First-principles data

La2ScTiO6 (P4/mmm), at 4 GPa; DFT (PBE); unit cell dimension a 3.990 Å; c-axis length 7.967 Å; density ρ 6.110 g/cc; average nearest-neighbor distance ⟨dNN⟩ 2.141 Å; distance from oxygen to the closest atom in its first coordination shell 1.936 Å; distance from oxygen to the furthest atom in its first coordination sphere 2.047 Å
ZrMoN2 (P-3m1), +1% biaxial strain in the (11-20) plane; r²SCAN+rVV10; electronic DOS in a window of about ±0.2 eV centered on the Fermi energy 0.301 states/eV per atom
Ta2O5 (Pmmn), +1.5% biaxial strain in the (100) plane, other dimensions held; DFT (PBE); average nearest-neighbor distance ⟨dNN⟩ 1.916 Å; distance from oxygen to the closest atom in its first coordination shell 1.861 Å; distance from oxygen to the furthest atom in its first coordination sphere 2.261 Å
fluorite CdF2 (Fm-3m); PET-OMAD-S (machine-learned potential); Voigt–Reuss–Hill shear modulus 28.43 GPa; VRH-averaged elastic modulus E 78.27 GPa; C11 175.2 GPa; C12 71.22 GPa; C44 18.52 GPa; Poisson's ratio from the Hill-averaged bulk and shear moduli 0.377 [expt.: shear modulus 33 GPa, C11 184 GPa (cubic), C12 66.7 GPa, C44 21.75 GPa, Poisson's ratio 0.358 (fluorite, 295 K, Hill average of single-crystal constants, ultrasonic pulse)]
layered perovskite Sr2MoO4 (I4/mmm), -2.4% uniaxial strain along [100]; PET-OMat-S (machine-learned potential); volume 15 Å³/atom
Ba2GeVS6 (P-3m1); PET-OMat-S (machine-learned potential); volume 23 Å³/atom
ordered TiSnS3.5Se0.5 (P3m1); DFT (LDA); volume 20 Å³/atom
BiSb (R3m); r²SCAN+rVV10 (remark: doubtful: it includes the strain energy of another functional's geometry); relative energy E_rel (reference: P21/m structure) -19.60 meV per atom
ordered In0.25Ga0.25Al0.5N (P3m1); DFT (PBE); volume 12 Å³/atom
HfMoSe3Te (P3m1); optB88-vdW; electronic DOS in a window of about ±0.2 eV centered on the Fermi energy 0.307 states/eV per atom
CoSi2 (P4/mmm); DFT (PBEsol) (remark: doubtful); total magnetic moment per atom 0.0 Bohr magnetons per atom
CaTl2Si2 (P4mm), -1% biaxial strain in the (110) plane; revPBE+D3(BJ); calculated bandgap 0.0 eV
NbMoSe2S2 (P3m1), -1.5% uniaxial strain along [1-100], other dimensions held; PBE+D3(BJ); electronic DOS in a window of about ±0.2 eV centered on the Fermi energy 0.464 states/eV per atom; E_strained − E_unstrained 2.774 meV per atom; applied uniaxial stress (σ > 0 for tension) -2.823 GPa
TiCrC (P3m1); SevenNet-0 (machine-learned potential); bulk modulus B0 126 GPa
ordered Y2Mg0.5Zn0.5S4 (F-43m), +1.5% uniaxial strain along [111]; MACE-MPA-0 (machine-learned potential); E_strained − E_unstrained 1.258 meV per atom; applied uniaxial stress (σ > 0 for tension) 1.112 GPa
ordered Hf0.5Zr0.5SnO4 (P-4m2); DFT (PBEsol); calculated lowest direct bandgap 3.274 eV